Computed values

formula, symmetry, system, experiment, theory, remark, result
FePtRhV, Pmmm, "+1% uniaxial strain along [001], other dimensions held", -, PET-OMat-S (machine-learned potential), without LO-TO splitting, highest zone-center phonon frequency 218 cm-1
Al₃CdGe₂Y₃, P6̄2m, -, -, r2SCAN+SOC, -, volume 21 Å³/atom
Ag₂GaY₂, Cmmm, -, -, DFT (PBEsol), -, elastic Debye temperature 230.7 K
trigonal Se, -, -, smallest direct gap 1.95 eV (at an unstated temperature), rVV10, doubtful: it relaxed to a cell whose proportions differ from the given one's by over 8%, calculated smallest direct gap 0.627 eV